{"formula": "AuGaTe2", "sg": "#122", "xc": "PET-OMat-S (machine-learned potential)", "volume [Å^3/atom]": 31.3}
{"formula": "1T-PdSe2", "case": "under 10 GPa", "observed": "PdSe2 (layered pentagonal, Pbca) at ambient pressure: band gap 0.5 eV (optical transmission and reflection)", "xc": "HSE06", "computed band gap [eV]": 0.00}
{"formula": "Mo2ZrCN2", "sg": "#156", "xc": "PET-MAD-S 1.6 (machine-learned potential)", "Voigt–Reuss–Hill shear modulus [GPa]": 67.47, "Young's modulus (Voigt–Reuss–Hill average) [GPa]": 186.4, "c11 [GPa]": 379.5, "c12 [GPa]": 183.3, "c13 [GPa]": 220.4, "c33 [GPa]": 347.9}
{"formula": "InAl4P5", "sg": "#44", "xc": "PBEsol", "polycrystalline P-wave velocity [km s⁻¹]": 6.887, "S-wave velocity of the polycrystalline material [km s⁻¹]": 3.809, "Debye temperature (elastic) [K]": 455.6}
{"formula": "In2GaAlAsP3", "sg": "#8", "xc": "HSE06", "highest Gamma-point phonon wavenumber of the calculated cell [cm^-1]": 410.1, "E_mix (ref. In2GaAlAs4 and In2GaAlP4, both Cm) [meV atom⁻¹]": 1.405}
{"formula": "MgLu2SiO6", "sg": "I4/m", "xc": "WC", "average electron effective mass [m_0]": 0.72}
{"formula": "Sr2CoO2Cl2", "sg": "#139", "xc": "LDA", "magnetization M [μ_B/atom]": 0.32}
{"formula": "ZrWO4", "sg": "#65", "xc": "r2SCAN", "near-Fermi-level density of states (DOS, window half-width ≈ 0.2 eV) [states/eV per atom]": 0.752}
{"formula": "CdZnSnO4", "sg": "#74", "xc": "r2SCAN", "formation enthalpy [eV/atom]": -1.57}
{"formula": "Sr2GaBiO6", "sg": "#12", "xc": "PBEsol", "formation enthalpy [eV/atom]": -2.05}
{"formula": "RhSn2", "sg": "#225", "case": "biaxially strained by +2% in the (001) plane", "observed": "unstrained RhSn2 (I4/mcm): volume 19.37 Å³/atom (diffraction)", "xc": "r2SCAN+rVV10", "volume [Å^3/atom]": 21.5}
{"formula": "CoAuNi", "sg": "I4mm", "xc": "r2SCAN", "remark": "without LO-TO splitting", "highest-frequency Γ mode without LO–TO splitting [cm^-1]": 263}
{"formula": "LaAgTe", "sg": "#129", "case": "uniaxial [100] strain of +1.5%", "xc": "vdW-DF2", "volume [Å^3/atom]": 33.1}
{"formula": "Sc2InGa2N5", "sg": "C2/m", "xc": "HSE06", "remark": "doubtful", "hole effective mass (harmonic mean over directions) [m_0]": 0.504}
{"formula": "Rb2K2Sr3CaSb4", "sg": "Fmm2", "xc": "PBEsol", "hole effective mass (harmonic mean over directions) [m_0]": 0.914, "Voigt–Reuss–Hill shear modulus [GPa]": 7.27, "Young's modulus (Voigt–Reuss–Hill average) [GPa]": 18.95, "highest Gamma-point phonon wavenumber of the calculated cell [cm^-1]": 184.3, "E_mix (ref. RbKCa2Sb2 and RbKSr2Sb2, both P4mm) [meV atom⁻¹]": 2.446, "Poisson's ratio from the Hill-averaged bulk and shear moduli": 0.303}
{"formula": "Ag2ZnSiS2Se2", "sg": "#42", "xc": "MACE-MPA-0 (machine-learned potential)", "Debye temperature (elastic) [K]": 215.6}
{"formula": "NiCo2Ga3", "sg": "#123", "xc": "PET-OMat-S (machine-learned potential)", "Voigt–Reuss–Hill shear modulus [GPa]": 54.21, "Young's modulus (Voigt–Reuss–Hill average) [GPa]": 146.4, "c11 [GPa]": 222.7, "c12 [GPa]": 116.9, "c13 [GPa]": 153.5, "c33 [GPa]": 178.7}
{"formula": "LaYGaGe", "sg": "Amm2", "xc": "PBEsol", "Poisson's ratio from the Hill-averaged bulk and shear moduli": 0.241, "polycrystalline P-wave velocity [km s⁻¹]": 4.501, "S-wave velocity of the polycrystalline material [km s⁻¹]": 2.628, "Debye temperature (elastic) [K]": 298.8}
{"formula": "CoSi", "sg": "#62", "xc": "HSE06", "near-Fermi-level density of states (DOS, window half-width ≈ 0.4 eV) [states/eV per atom]": 0.221}
{"formula": "β-Ga2O3", "case": "under 5 GPa", "observed": "Ga2O3 (C2/m) at ambient pressure: band gap 4.9 eV (bulk)", "xc": "optPBE-vdW", "computed band gap [eV]": 2.56}
{"formula": "AgAuO2", "sg": "#47", "xc": "PBEsol", "remark": "without LO-TO splitting", "highest-frequency Γ mode without LO–TO splitting [cm^-1]": 553}
{"formula": "TiAg", "sg": "P-3m1", "case": "2 + 2 superlattice", "xc": "LDA", "near-Fermi-level density of states (DOS, window half-width ≈ 0.4 eV) [states/eV per atom]": 0.908}
{"formula": "ScZnGaO4", "sg": "Imma", "xc": "r2SCAN+D3(BJ)", "hole effective mass (harmonic mean over directions) [m_0]": 1.330}
{"formula": "TiTa2WN4", "sg": "#156", "xc": "PBEsol", "near-Fermi-level density of states (DOS, window half-width ≈ 0.2 eV) [states/eV per atom]": 0.264, "Voigt–Reuss–Hill shear modulus [GPa]": 239.6, "Young's modulus (Voigt–Reuss–Hill average) [GPa]": 584.7, "c11 [GPa]": 657.7, "c12 [GPa]": 206.2, "c13 [GPa]": 152.9}
{"formula": "PtSi4C4Sn", "sg": "#156", "xc": "PBEsol", "ρ_calc [g/cm³]": 6.226, "mean distance to the closest neighbouring atom [Å]": 1.934, "a-axis lattice constant [Å]": 3.174, "lattice constant c [Å]": 14.50, "mean Pt-site bond distance (CN = 3) [Å]": 2.304}
{"formula": "BaMg6Al2", "sg": "#123", "xc": "PBEsol", "c33 [GPa]": 53.05, "c44 [GPa]": 35.96, "Poisson's ratio from the Hill-averaged bulk and shear moduli": 0.224, "polycrystalline P-wave velocity [km s⁻¹]": 5.387, "S-wave velocity of the polycrystalline material [km s⁻¹]": 3.213, "Debye temperature (elastic) [K]": 363.5}
{"formula": "NbPt2", "sg": "#71", "case": "biaxially strained by -1.6% in the (001) plane", "xc": "SOGGA11", "computed band gap [eV]": 0.00}
{"formula": "Ca2BiSbO6", "sg": "R3", "xc": "vdW-DF3-opt2", "average electron effective mass [m_0]": 0.72}
{"formula": "Cd2ZnSSe2", "sg": "#156", "xc": "r2SCAN", "a-axis lattice constant [Å]": 4.149, "lattice constant c [Å]": 20.62, "ρ_calc [g/cm³]": 5.190, "mean distance to the closest neighbouring atom [Å]": 2.513}
{"formula": "Mg3Hg2ZnSe6", "sg": "#156", "xc": "LDA", "formation enthalpy [eV/atom]": -0.78}
{"formula": "Ti6Nb2CN", "sg": "#225", "xc": "PET-OMat-S (machine-learned potential)", "S-wave velocity of the polycrystalline material [km s⁻¹]": 3.211, "Debye temperature (elastic) [K]": 435.9}
{"formula": "RhAu2Zn4", "sg": "#139", "xc": "PET-OMat-S (machine-learned potential)", "c44 [GPa]": 55.89, "Poisson's ratio from the Hill-averaged bulk and shear moduli": 0.325, "polycrystalline P-wave velocity [km s⁻¹]": 4.018, "S-wave velocity of the polycrystalline material [km s⁻¹]": 2.046, "Debye temperature (elastic) [K]": 267.3}